Computed values

- monoclinic strontium manganese oxide (Sr<sub>7</sub>Mn<sub>7</sub>O<sub>20</sub>) (space group P2/m): r2SCAN+U maximum magnetic moment on an individual atom 3.09 Bohr magnetons, J<sub>s</sub> 0.00 T, FM stabilisation energy against the most favourable competing order -35 meV per magnetic atom
- γ-TiAl (space group P4/mmm): r²SCAN (remark: the magnetic order is undecided) maximum magnetic moment on an individual atom 0.40 Bohr magnetons, J<sub>s</sub> 0.00 T, unsigned degree of spin polarisation at E<sub>F</sub> 0.00 %, FM stabilisation energy against the most favourable competing order -1 meV per magnetic atom
- orthorhombic CuGeO<sub>3</sub>: r2SCAN+U+rVV10 maximum magnetic moment on an individual atom 0.73 Bohr magnetons, J<sub>s</sub> 0.00 T, FM stabilisation energy against the most favourable competing order -14 meV per magnetic atom
- Gd2CuO4 (space group I4/mmm): r2SCAN+U maximum magnetic moment on an individual atom 6.85 Bohr magnetons, J<sub>s</sub> 0.00 T, FM stabilisation energy against the most favourable competing order -59 meV per magnetic atom
- Fe5IrSi2 (space group P-4m2): r²SCAN maximum magnetic moment on an individual atom 2.82 Bohr magnetons, J<sub>s</sub> 1.46 T, unsigned degree of spin polarisation at E<sub>F</sub> 26 %, FM stabilisation energy against the most favourable competing order 53 meV per magnetic atom
- orthorhombic manganese cobalt germanide (MnCoGe) (space group Pnma): r²SCAN maximum magnetic moment on an individual atom 3.54 Bohr magnetons, J<sub>s</sub> 1.20 T, unsigned degree of spin polarisation at E<sub>F</sub> 85 %, FM stabilisation energy against the most favourable competing order 52 meV per magnetic atom [experiment: ordered moment = 3.54 μB (for Mn, 1.2 K, neutron powder diffraction), saturation moment per atom = 1.287 μB (orthorhombic TiNiSi-type, literature measurement)]
- orthorhombic barium lanthanum manganese oxide (Ba<sub>2</sub>LaMn<sub>3</sub>O<sub>7</sub>) (space group Pmmm): r²SCAN (remark: the magnetic order is undecided) maximum magnetic moment on an individual atom 3.65 Bohr magnetons, J<sub>s</sub> 0.00 T, unsigned degree of spin polarisation at E<sub>F</sub> 0.00 %, FM stabilisation energy against the most favourable competing order -43 meV per magnetic atom
- monoclinic intermetallic Mg<sub>8</sub>Ru (space group C2/m): r²SCAN (remark: the magnetic order is undecided) maximum magnetic moment on an individual atom 0.24 Bohr magnetons, J<sub>s</sub> 0.02 T, unsigned degree of spin polarisation at E<sub>F</sub> 1 %, FM stabilisation energy against the most favourable competing order 2 meV per magnetic atom